DFT-HSE06 predicts that ZrSi<sub>2</sub>PoO<sub>8</sub> (I-4m2) has a calculated electronic band gap of 4.95 eV.
DFT-HSE06 gives SrSnS<sub>2</sub> (P2<sub>1</sub>/c) a calculated electronic band gap of 1.98 eV.
DFT-PBEsol gives Pb3ZnSnGe4O14 (C2) a calculated electronic band gap of 2.36 eV.
DFT-HSE06 gives TlAsO3 (R-3) a calculated electronic band gap of 3.38 eV.
DFT-r2SCAN predicts that Heusler Fe<sub>2</sub>TiGa has a calculated electronic band gap of 0.00 eV.
an optimally tuned hybrid with spin-orbit coupling predicts that Li3AgTe2 (Cmcm) has a calculated electronic band gap of 3.23 eV.
DFT-r2SCAN gives Co2Ni3Al4 (P-31m) a calculated electronic band gap of 0.00 eV.
GW (G0W0@r²SCAN) predicts that Ca<sub>2</sub>YO<sub>2</sub>(PO<sub>4</sub>) (Cmc2<sub>1</sub>) has a calculated electronic band gap of 6.47 eV.
DFT-HSE06 gives Tl<sub>2</sub>Cd<sub>3</sub>Br<sub>8</sub> (R-3m) a calculated electronic band gap of 3.90 eV.
r²SCAN+rVV10 gives BaSiN2 (Cmce) a calculated electronic band gap of 3.40 eV. Measurements on it find a band gap of 4.1 eV (powder, diffuse reflectance).
DFT-r2SCAN predicts that B2 NiGa (Pm-3m) has a calculated electronic band gap of 0.00 eV.
evGW0 predicts that LiSi<sub>5</sub>BO<sub>12</sub> (P2) has a calculated electronic band gap of 8.75 eV.
DFT-HSE06 predicts that LaN (lanthanum nitride) (R3m) has a calculated electronic band gap of 1.67 eV.
r²SCAN+rVV10 gives Na<sub>2</sub>PdAs<sub>2</sub> (Cmcm) a calculated electronic band gap of 0.29 eV.
DFT-HSE06 gives Mg<sub>2</sub>Au<sub>3</sub>PaO<sub>6</sub> (P6<sub>3</sub>/mcm) a calculated electronic band gap of 2.96 eV.
DFT-HSE06 gives NaAcPo<sub>2</sub> (R-3m) a calculated electronic band gap of 1.91 eV.
r²SCAN+rVV10 predicts that AgGaSnS<sub>4</sub> (I-4) has a calculated electronic band gap of 1.79 eV.
DFT-HSE06 predicts that K2NiF4-type Ca2SiO4 (I4/mmm) has a calculated electronic band gap of 6.12 eV.
DFT-HSE06 predicts that K<sub>3</sub>AlS<sub>3</sub> (C2/m) has a calculated electronic band gap of 3.96 eV.
r²SCAN+rVV10 gives TbBeCl5 (C2/c) (remark: 4f levels left out) a calculated electronic band gap of 4.97 eV.
DFT-HSE06 predicts that LiMnO<sub>4</sub> (lithium permanganate) (Cmcm) has a calculated electronic band gap of 2.59 eV.
DFT-HSE06 predicts that K<sub>3</sub>Ag<sub>3</sub>As<sub>2</sub> (R-3m) has a calculated electronic band gap of 1.64 eV.
DFT-r2SCAN predicts that Ac2ThN2 (P-3m1) (no spin) has a calculated electronic band gap of 0.00 eV.
GW (G0W0@r²SCAN) gives BPSe<sub>2</sub>S<sub>2</sub> (C2) a calculated electronic band gap of 2.97 eV.
DFT-HSE06 gives YBi<sub>2</sub>HO<sub>4</sub> (P4/mmm) a calculated electronic band gap of 2.65 eV.
DFT-HSE06 gives Sr<sub>3</sub>GaP<sub>3</sub> (Cmce) a calculated electronic band gap of 1.38 eV.
DFT-r2SCAN gives LiCdAlF<sub>6</sub> (P-31c) a calculated electronic band gap of 6.05 eV.
r²SCAN+rVV10 gives SrCoN (Cmcm) a calculated electronic band gap of 0.00 eV.
HSE06+D3 predicts that GaAlS<sub>3</sub> (Cmc2<sub>1</sub>) has a calculated electronic band gap of 3.40 eV.
DFT-HSE06 predicts that Tl<sub>8</sub>Sm<sub>7</sub>InSe<sub>16</sub> (C2/m) (remark: 4f levels left out) has a calculated electronic band gap of 0.66 eV.
DFT-r2SCAN predicts that Cs<sub>2</sub>Sn<sub>2</sub>O<sub>3</sub> (I2<sub>1</sub>3) has a calculated electronic band gap of 1.80 eV.
DFT-HSE06 predicts that HgBe<sub>12</sub>S<sub>13</sub> (R3) has a calculated electronic band gap of 4.09 eV.